Relaxed structures from a DFT study of Cr on Bi's site in SrBi2Ta2O9 (Cmc21)

They can include metastable forms and reference structures, such as a clean host or a free molecule. Learned potentials proposed many of the starting structures, and made any amorphous part.

A periodic cell (15 Bi, 1 Cr, 72 O, 8 Sr and 16 Ta atoms, charge +2, atomic moments summing to 0.9 μB), relaxed in HSE06 with forces of up to 0.23 eV/Å left:
112
Lattice="0 0 -11.1166 0 11.1055 -5.5583 12.5713 -2.7764 0" pbc="T T T"
Bi 7.725 9.325 -16.532
O 10.535 8.377 -15.513
O 1.667 8.33 -15.438
O 6.264 8.527 -15.191
O 0.011 6.666 -14.059
O 3.92 7.354 -14.132
Ta 10.481 4.158 -13.989
O 8.641 4.538 -14.047
Ta 2.06 6.941 -14.011
Sr 0 9.738 -14.026
Bi 4.993 3.929 -13.466
Bi 7.546 6.681 -13.425
Bi 4.95 9.432 -13.387
O 1.679 2.735 -12.668
O 10.463 2.689 -12.731
O 2.188 5.472 -12.712
O 10.407 8.25 -12.738
O 1.684 8.292 -12.662
O 10.9 5.504 -12.647
O 6.292 5.345 -12.292
O 6.244 8.131 -12.306
O 6.043 2.573 -12.128
O 3.926 9.274 -11.372
O 8.644 0.973 -11.316
O 0.02 4.432 -11.348
O 8.646 6.446 -11.316
Ta 10.485 6.923 -11.251
Ta 2.071 9.714 -11.253
O 0.009 9.969 -11.337
Sr 12.55 -1.453 -11.234
Ta 10.46 1.341 -11.235
O 3.863 3.534 -11.186
Ta 1.966 4.144 -11.227
Sr 12.564 4.17 -11.225
O 4.751 0.699 -10.815
Bi 7.584 4.325 -10.702
Bi 5.017 7.086 -10.655
Cr 4.934 2.208 -10.554
O 10.479 2.814 -9.964
O 10.448 8.37 -9.957
O 2.037 0.003 -9.926
O 10.921 0.026 -9.873
O 1.544 2.793 -9.891
O 2.107 5.575 -9.94
O 10.895 5.586 -9.872
O 1.7 8.348 -9.887
O 6.239 2.797 -9.53
O 6.291 5.598 -9.533
O 6.29 8.39 -9.505
O 3.86 2 -8.85
O 8.618 -1.031 -8.689
O 8.639 4.512 -8.605
Ta 10.435 -1.376 -8.475
O 0.016 1.142 -8.458
Ta 2.07 1.413 -8.506
O 12.554 3.914 -8.534
Ta 10.502 4.155 -8.478
Sr 12.569 6.937 -8.455
Ta 2.079 6.955 -8.453
O 3.927 7.312 -8.534
Sr 12.552 1.384 -8.425
Bi 7.581 6.635 -7.962
Bi 5.028 3.988 -7.798
Bi 5.021 9.475 -7.849
Bi 7.622 1.214 -7.718
O 2.211 -0.036 -7.177
O 10.451 2.702 -7.19
O 2.087 5.494 -7.161
O 10.476 8.275 -7.172
O 10.816 -0.05 -7.097
O 1.741 2.742 -7.1
O 10.811 5.499 -7.085
O 1.65 8.279 -7.108
O 6.282 -0.154 -6.825
O 6.312 8.084 -6.755
O 6.328 2.653 -6.684
O 6.343 5.392 -6.723
O 8.622 1.041 -5.821
O 12.543 1.611 -5.778
O 3.948 3.807 -5.76
O 12.561 7.128 -5.776
O 3.882 9.164 -5.827
Sr 0.002 1.382 -5.712
Ta 10.524 1.382 -5.671
Ta 2.098 4.139 -5.681
O 8.616 6.733 -5.731
Sr -0.001 6.926 -5.672
Ta 10.506 6.901 -5.673
Ta 2.082 9.684 -5.68
Bi 4.974 7.092 -5.104
Bi 7.514 -1.23 -5.043
Bi 5.01 1.534 -5.042
Bi 7.514 4.332 -5.05
O 2.108 0.034 -4.391
O 10.468 2.826 -4.39
O 2.088 5.585 -4.378
O 10.868 0.028 -4.328
O 1.677 2.797 -4.332
O 10.857 5.56 -4.308
O 6.257 0.099 -3.943
O 6.243 2.923 -3.906
O 6.261 5.67 -3.92
O 12.568 -1.64 -3
O 8.659 -0.977 -3.015
O 3.909 1.772 -3.041
Ta 10.504 -1.391 -2.906
Ta 2.066 1.382 -2.896
Sr 12.565 1.38 -2.905
Bi 7.481 1.114 -2.132
O 2.085 -0.076 -1.613
O 10.897 -0.049 -1.531
O 6.5 -0.448 -1.143

A periodic cell (15 Bi, 1 Cr, 72 O, 8 Sr and 16 Ta atoms, charge +1, atomic moments summing to 1.8 μB), relaxed in HSE06 with forces of up to 0.14 eV/Å left:
112
Lattice="0 0 -11.1166 0 11.1055 -5.5583 12.5713 -2.7764 0" pbc="T T T"
O 10.407 8.449 -15.531
O 1.643 8.386 -15.425
O 6.235 8.373 -15.082
O 12.506 3.947 -14.113
O 8.601 4.604 -14.123
O 3.87 7.328 -14.1
Ta 10.441 4.219 -14.006
Ta 2.017 6.978 -14.019
Sr 12.548 7.013 -14.003
Bi 7.488 6.701 -13.51
Bi 5.03 3.897 -13.382
Bi 4.913 9.469 -13.43
O 10.406 2.733 -12.744
O 1.939 5.556 -12.679
O 1.635 8.332 -12.652
O 10.465 8.263 -12.741
O 1.702 2.81 -12.627
O 10.83 5.52 -12.61
O 6.257 2.441 -12.385
O 6.309 5.365 -12.314
O 6.178 8.138 -12.297
O 3.938 4.03 -11.353
O 3.864 9.365 -11.392
O 12.429 1.612 -11.261
O 8.612 6.623 -11.29
O 12.531 7.195 -11.308
Sr 12.531 -1.322 -11.197
Ta 10.463 1.455 -11.207
Ta 2.13 4.197 -11.221
Sr 12.55 4.178 -11.211
Ta 10.477 6.962 -11.22
Ta 2.016 9.739 -11.232
O 8.452 1.336 -11.135
Cr 6.678 1.426 -10.941
Bi 7.559 -1.507 -10.692
Bi 7.708 4.492 -10.665
Bi 4.989 7.068 -10.658
O 10.434 2.939 -9.96
O 10.488 8.443 -9.963
O 2.072 0.062 -9.887
O 1.722 2.847 -9.855
O 2.026 5.64 -9.905
O 1.642 8.386 -9.861
O 6.362 0.116 -9.793
O 10.708 0.106 -9.835
O 10.862 5.645 -9.837
O 6.551 2.784 -9.669
O 6.3 5.66 -9.556
O 6.204 8.437 -9.523
O 12.496 -1.553 -8.563
O 8.572 -1.092 -8.505
O 12.519 3.951 -8.489
O 8.639 4.674 -8.539
O 3.884 7.44 -8.491
Ta 10.454 -1.36 -8.434
Ta 2.112 1.447 -8.45
Sr 12.537 1.41 -8.443
Ta 10.494 4.217 -8.42
Ta 2.047 7.009 -8.425
Sr 12.542 7.019 -8.422
O 3.904 1.804 -8.271
Bi 5.097 3.745 -8.095
Bi 7.525 6.712 -7.878
Bi 7.652 1.084 -7.799
Bi 5.015 9.532 -7.834
O 10.381 2.725 -7.19
O 10.392 8.275 -7.198
O 1.997 0.001 -7.131
O 10.809 -0.022 -7.064
O 1.589 2.792 -7.085
O 2.059 5.555 -7.13
O 1.61 8.347 -7.08
O 10.861 5.54 -7.043
O 6.255 -0.19 -6.805
O 6.339 2.617 -6.778
O 6.235 5.43 -6.753
O 6.267 8.239 -6.669
O 8.611 0.978 -5.762
O 3.893 3.745 -5.847
O 8.604 6.598 -5.754
O 3.87 9.305 -5.814
Sr 12.54 -1.366 -5.67
Ta 10.484 1.413 -5.651
O 12.5 1.677 -5.748
Ta 2.079 4.159 -5.697
Ta 10.463 6.968 -5.659
O 12.527 7.255 -5.731
Ta 2.055 9.761 -5.66
Sr 12.55 4.189 -5.644
Bi 7.473 -1.362 -5.202
Bi 4.975 1.595 -5.215
Bi 7.486 4.353 -5.171
Bi 4.962 7.041 -5.146
O 10.382 2.885 -4.403
O 2.075 5.6 -4.359
O 1.996 0.066 -4.343
O 10.853 0.099 -4.268
O 1.635 2.834 -4.311
O 10.842 5.647 -4.281
O 6.26 0.083 -4.075
O 6.289 2.828 -4.019
O 6.22 5.637 -3.975
O 8.594 -1.006 -3.139
O 3.884 1.775 -3.077
O 12.5 -1.528 -2.878
Ta 10.448 -1.353 -2.889
Ta 2.063 1.446 -2.887
Sr 12.542 1.425 -2.862
Bi 7.594 1.115 -2.743
O 2.06 -0.002 -1.582
O 10.639 -0.007 -1.474
O 6.571 -0.082 -1.217

A periodic cell (15 Bi, 1 Cr, 72 O, 8 Sr and 16 Ta atoms, atomic moments summing to 2.7 μB), relaxed in HSE06 with forces of up to 0.15 eV/Å left:
112
Lattice="0 0 -11.1166 0 11.1055 -5.5583 12.5713 -2.7764 0" pbc="T T T"
O 10.5 8.359 -15.501
O 1.673 8.318 -15.443
O 6.215 8.554 -15.104
O 8.661 4.541 -14.128
O 3.912 7.368 -14.121
Ta 10.502 4.168 -14.024
O 0.025 6.659 -14.043
Ta 2.088 6.923 -14.004
Sr 0.014 9.735 -14.028
Bi 7.497 6.757 -13.472
Bi 4.95 9.534 -13.465
Bi 4.976 3.85 -13.342
O 1.693 2.726 -12.661
O 10.484 2.705 -12.735
O 2.223 5.448 -12.71
O 10.894 5.507 -12.656
O 1.685 8.272 -12.65
O 10.432 8.262 -12.737
O 6.296 5.388 -12.307
O 6.236 8.199 -12.342
O 6.154 2.514 -12.141
O 8.666 0.996 -11.374
O 0.017 9.974 -11.351
Ta 10.502 1.36 -11.254
O 0.037 4.4 -11.336
O 8.655 6.522 -11.311
Ta 10.495 6.925 -11.256
O 3.925 9.293 -11.338
Ta 2.079 9.701 -11.257
Sr 12.558 -1.438 -11.239
O 3.916 3.481 -11.167
Ta 2.09 4.098 -11.225
Sr 0.003 6.91 -11.238
Bi 7.433 -1.054 -10.71
Bi 7.6 4.425 -10.663
Bi 5.026 7.157 -10.692
Cr 5.154 1.982 -10.447
O 1.992 -0.01 -9.951
O 10.483 2.804 -9.956
O 10.908 0.012 -9.886
O 1.592 2.781 -9.875
O 2.138 5.555 -9.948
O 10.919 5.573 -9.891
O 1.69 8.342 -9.888
O 10.492 8.362 -9.95
O 6.205 0.418 -9.699
O 6.278 8.488 -9.551
O 6.324 5.738 -9.521
O 6.29 3.042 -9.438
O 3.928 1.724 -8.921
O 8.647 -0.947 -8.577
O 8.679 4.579 -8.586
O 0.012 6.661 -8.557
O 3.925 7.299 -8.572
Ta 10.46 -1.373 -8.473
O 0.022 1.142 -8.467
Ta 2.115 1.384 -8.516
Ta 10.509 4.167 -8.47
Ta 2.084 6.934 -8.474
Sr 0 9.716 -8.463
Sr 0.005 4.143 -8.436
Bi 7.448 1.273 -7.983
Bi 5.004 9.528 -7.954
Bi 5.032 4.103 -7.861
Bi 7.554 6.816 -7.907
O 2.198 -0.073 -7.195
O 10.479 2.71 -7.176
O 2.112 5.487 -7.167
O 10.441 8.261 -7.177
O 10.87 -0.047 -7.093
O 1.825 2.715 -7.116
O 10.898 5.492 -7.1
O 1.675 8.264 -7.108
O 6.268 -0.109 -6.831
O 6.314 5.453 -6.767
O 6.246 8.193 -6.778
O 6.223 2.673 -6.746
O 8.642 1.006 -5.761
O 0.025 4.361 -5.79
O 8.66 6.5 -5.774
O 12.552 7.148 -5.799
O 3.905 9.3 -5.796
Sr 0.018 1.389 -5.713
Ta 10.472 1.36 -5.694
O 3.957 3.839 -5.727
Ta 2.098 4.142 -5.678
Sr 0.004 6.893 -5.678
Ta 10.498 6.913 -5.689
Ta 2.07 9.665 -5.69
Bi 7.534 -1.132 -5.177
Bi 4.997 1.625 -5.11
Bi 7.533 4.391 -5.085
Bi 5.005 7.183 -5.134
O 2.104 0.033 -4.396
O 10.514 2.815 -4.394
O 2.087 5.582 -4.372
O 10.907 0.018 -4.328
O 1.699 2.782 -4.33
O 10.914 5.561 -4.316
O 6.28 0.166 -4.029
O 6.3 5.746 -3.985
O 6.243 2.925 -3.888
O 8.66 -0.969 -3.055
O 0.007 1.128 -2.973
O 3.914 1.762 -2.999
Ta 10.48 -1.379 -2.918
Ta 2.067 1.371 -2.902
Sr 0.007 4.149 -2.908
Bi 7.474 1.224 -2.324
O 2.096 -0.086 -1.619
O 10.905 -0.054 -1.542
O 6.294 -0.205 -1.313

A periodic cell (15 Bi, 1 Cr, 72 O, 8 Sr and 16 Ta atoms, charge -1, atomic moments summing to 3.4 μB), relaxed in HSE06 with forces of up to 0.12 eV/Å left:
112
Lattice="0 0 -11.1166 0 11.1055 -5.5583 12.5713 -2.7764 0" pbc="T T T"
O 10.455 8.407 -15.534
O 1.661 8.376 -15.433
O 6.278 8.414 -15.104
O 12.539 3.934 -14.123
O 8.633 4.575 -14.122
O 3.903 7.316 -14.138
Ta 10.471 4.194 -14.021
Ta 2.064 6.965 -14.031
Sr 12.568 6.977 -14.003
Bi 7.529 6.742 -13.501
Bi 5.041 9.557 -13.522
Bi 5.003 3.97 -13.431
O 10.461 2.712 -12.749
O 2.01 5.525 -12.73
O 1.662 8.3 -12.654
O 10.471 8.252 -12.749
O 1.701 2.754 -12.638
O 10.873 5.507 -12.634
O 6.311 2.679 -12.381
O 6.276 5.455 -12.328
O 6.265 8.215 -12.335
O 3.929 3.973 -11.409
O 3.902 9.345 -11.361
O 8.621 1.014 -11.319
O 12.546 1.613 -11.283
O 8.639 6.567 -11.338
O 12.55 7.188 -11.305
Sr 0.004 1.412 -11.207
Ta 10.458 1.39 -11.234
Sr 12.566 4.146 -11.226
Ta 2.103 4.173 -11.237
Ta 10.482 6.935 -11.234
Ta 2.069 9.712 -11.245
Cr 5.933 1.432 -10.875
Bi 7.576 -1.262 -10.654
Bi 7.552 4.374 -10.695
Bi 5.021 7.139 -10.727
O 10.438 2.865 -9.967
O 10.465 8.411 -9.966
O 2.104 0.052 -9.921
O 10.846 0.059 -9.854
O 1.759 2.819 -9.854
O 2.068 5.623 -9.936
O 10.881 5.604 -9.859
O 1.659 8.367 -9.871
O 6.273 5.678 -9.569
O 6.305 0.038 -9.504
O 6.392 2.856 -9.537
O 6.249 8.46 -9.547
O 12.541 -1.607 -8.552
O 8.639 -1.053 -8.575
O 8.647 4.611 -8.567
O 3.902 7.367 -8.553
Ta 10.506 -1.375 -8.453
Ta 2.145 1.42 -8.452
Sr 12.566 1.398 -8.454
O 12.543 3.918 -8.525
Ta 10.484 4.188 -8.454
Ta 2.074 6.975 -8.452
Sr 12.562 6.972 -8.445
O 3.931 1.779 -8.283
Bi 5.052 3.834 -8.07
Bi 7.545 1.173 -7.93
Bi 7.515 6.731 -7.922
Bi 5.009 9.554 -7.886
O 2.037 -0.053 -7.161
O 10.422 2.709 -7.191
O 2.087 5.509 -7.165
O 10.453 8.26 -7.202
O 10.852 -0.044 -7.074
O 1.621 2.754 -7.086
O 10.885 5.51 -7.074
O 1.65 8.306 -7.089
O 6.283 -0.134 -6.761
O 6.306 2.648 -6.774
O 6.266 5.42 -6.779
O 6.266 8.225 -6.755
O 8.634 0.982 -5.76
O 12.534 1.653 -5.756
O 3.895 3.733 -5.777
O 8.638 6.575 -5.8
O 12.563 7.217 -5.758
O 3.896 9.295 -5.804
Sr 12.561 -1.395 -5.671
Ta 10.473 1.389 -5.674
Ta 2.077 4.146 -5.694
Sr 12.563 4.159 -5.663
Ta 10.477 6.943 -5.686
Ta 2.074 9.732 -5.674
Bi 5.002 1.604 -5.183
Bi 7.51 4.339 -5.189
Bi 5.023 7.097 -5.167
Bi 7.517 -1.212 -5.148
O 2.072 0.055 -4.38
O 10.429 2.854 -4.404
O 2.081 5.606 -4.392
O 10.878 0.055 -4.295
O 1.645 2.819 -4.31
O 10.867 5.615 -4.306
O 6.274 0.117 -3.982
O 6.299 2.866 -4.024
O 6.292 5.674 -4.01
O 3.904 1.792 -3.055
O 12.559 -1.615 -2.954
O 8.632 -0.99 -3.015
Ta 10.475 -1.362 -2.9
Ta 2.076 1.417 -2.902
Sr 12.563 1.415 -2.874
Bi 7.526 1.213 -2.471
O 2.099 -0.045 -1.61
O 10.854 -0.042 -1.514
O 6.279 -0.049 -1.17

A periodic cell (16 Bi, 72 O, 8 Sr and 16 Ta atoms), relaxed in DD-RSH-CAM:
112
Lattice="0 0 -11.1166 0 11.1055 -5.5583 12.5713 -2.7764 0" pbc="T T T"
O 1.67 8.346 -15.46
O 10.522 8.342 -15.477
O 6.26 8.488 -15.093
O 3.897 7.307 -14.167
O 8.669 4.528 -14.142
O 0.003 6.715 -14.099
Ta 10.503 4.182 -14.017
Ta 2.062 6.954 -14.021
Sr 0.001 9.733 -14.028
Bi 5.036 3.978 -13.419
Bi 7.54 6.754 -13.418
Bi 5.036 9.531 -13.419
O 1.685 2.747 -12.675
O 10.509 2.766 -12.696
O 2.075 5.507 -12.732
O 10.894 5.55 -12.698
O 1.685 8.3 -12.675
O 10.509 8.319 -12.696
O 6.261 2.623 -12.32
O 6.311 5.397 -12.32
O 6.261 8.176 -12.32
O 8.672 1.021 -11.374
O 3.903 3.791 -11.353
O 8.672 6.573 -11.374
O 3.903 9.343 -11.353
O 0 4.387 -11.333
O 0 9.94 -11.333
Sr 12.568 -1.406 -11.249
Ta 10.506 1.378 -11.24
Sr 12.568 4.147 -11.249
Ta 2.067 4.151 -11.241
Ta 10.506 6.931 -11.24
Ta 2.067 9.704 -11.241
Bi 7.538 -1.193 -10.641
Bi 5.025 1.586 -10.637
Bi 7.538 4.36 -10.641
Bi 5.025 7.139 -10.637
O 2.052 0.037 -9.953
O 2.052 5.59 -9.952
O 10.892 0.005 -9.917
O 1.67 2.793 -9.902
O 10.522 2.789 -9.918
O 10.892 5.558 -9.917
O 1.67 8.346 -9.902
O 10.522 8.342 -9.918
O 6.307 0.155 -9.533
O 6.26 2.935 -9.535
O 6.307 5.707 -9.533
O 6.26 8.488 -9.535
O 8.669 -1.024 -8.584
O 3.897 1.755 -8.608
O 8.669 4.528 -8.584
O 3.897 7.307 -8.608
Ta 10.503 -1.37 -8.459
O 0.003 1.163 -8.54
Ta 2.062 1.401 -8.463
Sr 0.001 4.18 -8.47
Ta 10.503 4.182 -8.459
O 0.003 6.715 -8.54
Ta 2.062 6.954 -8.463
Sr 0.001 9.733 -8.47
Bi 7.54 1.202 -7.859
Bi 5.036 3.978 -7.861
Bi 7.54 6.754 -7.859
Bi 5.036 9.531 -7.861
O 2.075 -0.046 -7.173
O 2.075 5.507 -7.173
O 10.894 -0.002 -7.139
O 1.685 2.747 -7.117
O 10.509 2.766 -7.137
O 10.894 5.55 -7.139
O 1.685 8.3 -7.117
O 10.509 8.319 -7.137
O 6.311 -0.156 -6.761
O 6.261 2.623 -6.762
O 6.311 5.397 -6.761
O 6.261 8.176 -6.762
O 8.672 1.021 -5.816
O 3.903 3.791 -5.794
O 0 4.387 -5.775
O 8.672 6.573 -5.816
O 3.903 9.343 -5.794
O 0 9.94 -5.775
Sr 12.568 -1.406 -5.691
Ta 10.506 1.378 -5.682
Sr 12.568 4.147 -5.691
Ta 2.067 4.151 -5.683
Ta 10.506 6.931 -5.682
Ta 2.067 9.704 -5.683
Bi 7.538 -1.193 -5.083
Bi 5.025 1.586 -5.079
Bi 7.538 4.36 -5.083
Bi 5.025 7.139 -5.079
O 2.052 0.037 -4.394
O 10.892 0.005 -4.359
O 10.522 2.789 -4.36
O 2.052 5.59 -4.394
O 10.892 5.557 -4.359
O 1.67 2.793 -4.343
O 6.307 0.155 -3.974
O 6.26 2.936 -3.976
O 6.307 5.707 -3.974
O 8.669 -1.024 -3.026
O 0.003 1.163 -2.982
O 3.897 1.754 -3.05
Ta 10.503 -1.37 -2.901
Ta 2.062 1.401 -2.905
Sr 0.001 4.181 -2.912
Bi 7.54 1.202 -2.301
O 2.075 -0.046 -1.615
O 10.894 -0.002 -1.581
O 6.311 -0.156 -1.203

A periodic cell (15 Bi, 1 Cr, 72 O, 8 Sr and 16 Ta atoms, charge +3), relaxed in DD-RSH-CAM with forces of up to 0.16 eV/Å left:
112
Lattice="0 0 -11.1166 0 11.1055 -5.5583 12.5713 -2.7764 0" pbc="T T T"
Bi 7.754 9.341 -16.508
O 10.564 8.346 -15.474
O 1.749 8.32 -15.448
O 6.277 8.55 -15.204
O 8.712 4.59 -14.072
O 0.067 6.703 -14.087
O 3.955 7.31 -14.141
Ta 10.519 4.183 -13.988
Ta 2.076 6.941 -14
Sr 0.056 9.755 -14.021
Bi 5.145 4.261 -13.773
Bi 7.649 6.74 -13.432
Bi 5.006 9.428 -13.336
O 1.779 2.736 -12.653
O 10.59 2.748 -12.677
O 2.165 5.474 -12.704
O 10.938 5.541 -12.673
O 1.74 8.285 -12.65
O 10.429 8.298 -12.676
O 6.055 2.582 -12.407
O 6.424 5.336 -12.402
O 6.293 8.124 -12.289
O 8.705 1.001 -11.355
O 8.685 6.44 -11.352
O 0.103 4.366 -11.284
O 12.553 7.146 -11.298
O 3.945 9.365 -11.345
Sr 0.046 1.346 -11.178
Ta 10.491 1.354 -11.221
O 4.01 3.686 -11.201
Ta 1.988 4.162 -11.213
Sr 0.008 6.939 -11.226
Ta 10.589 6.944 -11.227
Ta 2.095 9.7 -11.221
Cr 5.126 2.459 -11.048
O 4.484 1.077 -10.944
Bi 7.791 4.529 -10.711
Bi 5.041 7.106 -10.565
O 2.06 -0.014 -9.867
O 10.94 0.018 -9.901
O 1.779 2.764 -9.862
O 10.561 2.794 -9.92
O 2.142 5.575 -9.936
O 10.906 5.56 -9.896
O 1.704 8.323 -9.892
O 10.47 8.344 -9.897
O 6.106 2.762 -9.789
O 6.413 5.691 -9.602
O 6.275 8.474 -9.5
O 8.664 -1.022 -8.687
O 8.699 4.557 -8.618
O 12.55 -1.6 -8.488
Ta 10.504 -1.367 -8.452
O 0.016 6.715 -8.519
O 3.946 7.327 -8.544
Ta 2.142 1.404 -8.415
Sr 0.01 4.151 -8.436
Ta 10.563 4.164 -8.445
Ta 2.103 6.962 -8.429
Sr 0.053 9.721 -8.43
O 3.904 1.79 -8.149
Bi 7.583 6.634 -7.896
Bi 5.059 9.545 -7.805
Bi 7.701 1.126 -7.718
Bi 4.965 3.813 -7.749
O 2.099 5.497 -7.157
O 2.006 -0.071 -7.121
O 10.845 0.001 -7.116
O 1.629 2.763 -7.083
O 10.486 2.755 -7.134
O 10.86 5.542 -7.105
O 1.71 8.29 -7.102
O 10.559 8.318 -7.122
O 6.384 -0.224 -6.78
O 6.412 2.629 -6.737
O 6.352 5.358 -6.737
O 6.319 8.128 -6.744
O 8.671 1.038 -5.837
O 12.568 1.641 -5.753
O 3.931 3.772 -5.813
O 3.924 9.211 -5.809
Sr 0.029 1.366 -5.708
Ta 2.068 4.132 -5.676
O 8.66 6.738 -5.731
Sr 0.045 6.95 -5.661
Ta 10.551 6.916 -5.65
O 0.039 9.904 -5.748
Ta 10.568 1.387 -5.649
Ta 2.103 9.722 -5.648
Bi 7.572 4.356 -5.168
Bi 7.556 -1.278 -5.069
Bi 4.932 7.202 -5.113
Bi 5.072 1.511 -5.046
O 2.034 -0.005 -4.352
O 2.126 5.559 -4.369
O 10.914 0.011 -4.348
O 1.69 2.785 -4.331
O 10.505 2.786 -4.333
O 10.915 5.546 -4.338
O 6.374 0.124 -3.96
O 6.257 3.013 -4.027
O 6.299 5.679 -3.951
O 3.93 1.708 -3.127
O 8.731 -0.919 -2.951
O 0.017 1.176 -2.974
Ta 10.605 -1.387 -2.873
Ta 2.122 1.393 -2.887
Sr 0.038 4.174 -2.9
Bi 7.699 0.958 -2.269
O 2.103 -0.061 -1.588
O 10.952 0.002 -1.545
O 6.565 -0.398 -1.132

A periodic cell (15 Bi, 1 Cr, 72 O, 8 Sr and 16 Ta atoms, charge +1, atomic moments summing to 1.9 μB), relaxed in DD-RSH-CAM with forces of up to 0.11 eV/Å left:
112
Lattice="0 0 -11.1166 0 11.1055 -5.5583 12.5713 -2.7764 0" pbc="T T T"
O 1.624 8.377 -15.45
O 10.439 8.4 -15.494
O 6.247 8.397 -15.05
O 3.84 7.313 -14.162
O 12.514 3.97 -14.107
O 8.618 4.575 -14.135
Ta 10.448 4.222 -14.004
Ta 1.994 6.971 -14.026
Sr 12.544 7.009 -14.007
Bi 7.477 6.711 -13.44
Bi 4.92 9.479 -13.386
Bi 5.033 3.896 -13.318
O 10.444 2.793 -12.7
O 1.943 5.539 -12.709
O 10.811 5.57 -12.659
O 1.635 8.32 -12.671
O 10.492 8.326 -12.693
O 1.68 2.801 -12.648
O 6.256 2.416 -12.399
O 6.325 5.337 -12.302
O 6.14 8.117 -12.284
O 3.901 4.011 -11.366
O 3.833 9.385 -11.407
O 12.425 1.604 -11.287
O 8.622 6.667 -11.283
O 12.531 7.161 -11.324
Sr 12.53 -1.333 -11.207
O 8.466 1.377 -11.164
Ta 10.459 1.457 -11.207
Ta 2.096 4.19 -11.231
Sr 12.532 4.177 -11.229
Ta 10.482 6.966 -11.218
Ta 1.994 9.735 -11.238
Cr 6.696 1.445 -10.942
Bi 7.601 -1.505 -10.619
Bi 7.708 4.518 -10.597
Bi 4.967 7.087 -10.578
O 2.019 0.055 -9.905
O 10.737 0.064 -9.898
O 1.709 2.833 -9.878
O 10.449 2.889 -9.911
O 1.987 5.628 -9.931
O 10.837 5.609 -9.883
O 1.634 8.37 -9.889
O 10.549 8.406 -9.924
O 6.42 0.124 -9.808
O 6.553 2.792 -9.702
O 6.306 5.702 -9.535
O 6.16 8.493 -9.514
O 12.501 -1.545 -8.56
O 8.608 -1.088 -8.547
Ta 2.102 1.439 -8.456
Sr 12.541 1.417 -8.459
O 12.518 3.974 -8.523
O 8.653 4.675 -8.51
O 3.852 7.422 -8.517
Ta 10.486 -1.353 -8.433
Ta 10.506 4.219 -8.413
Ta 2.023 7.005 -8.436
Sr 12.54 7.015 -8.44
O 3.881 1.794 -8.276
Bi 5.068 3.726 -8.028
Bi 7.645 1.093 -7.756
Bi 7.528 6.697 -7.813
Bi 5.039 9.557 -7.759
O 2.001 5.543 -7.159
O 10.419 8.328 -7.153
O 1.964 -0.01 -7.149
O 10.806 0.023 -7.115
O 1.592 2.784 -7.106
O 10.428 2.783 -7.137
O 10.89 5.574 -7.086
O 1.609 8.335 -7.101
O 6.284 -0.217 -6.802
O 6.311 2.582 -6.77
O 6.272 5.385 -6.74
O 6.269 8.239 -6.646
O 3.871 3.769 -5.892
O 8.636 1.006 -5.778
O 12.505 1.644 -5.768
O 8.636 6.59 -5.785
O 12.528 7.238 -5.751
O 3.839 9.326 -5.821
Sr 12.539 -1.378 -5.692
Ta 2.055 4.154 -5.709
Sr 12.548 4.172 -5.658
Ta 10.485 6.96 -5.659
Ta 2.026 9.754 -5.665
Ta 10.507 1.411 -5.646
Bi 7.463 -1.37 -5.166
Bi 4.973 1.598 -5.146
Bi 7.491 4.352 -5.119
Bi 4.973 7.063 -5.078
O 1.958 0.056 -4.357
O 10.434 2.842 -4.362
O 2.015 5.593 -4.387
O 10.871 0.065 -4.311
O 1.632 2.819 -4.338
O 10.846 5.61 -4.324
O 6.301 0.121 -4.076
O 6.276 2.845 -4.012
O 6.267 5.681 -3.964
O 8.619 -1.012 -3.175
O 3.853 1.752 -3.082
O 12.5 -1.514 -2.875
Ta 10.467 -1.35 -2.888
Ta 2.036 1.437 -2.892
Sr 12.536 1.427 -2.875
Bi 7.626 1.1 -2.72
O 2.013 -0.01 -1.599
O 10.625 0.04 -1.53
O 6.609 -0.082 -1.223
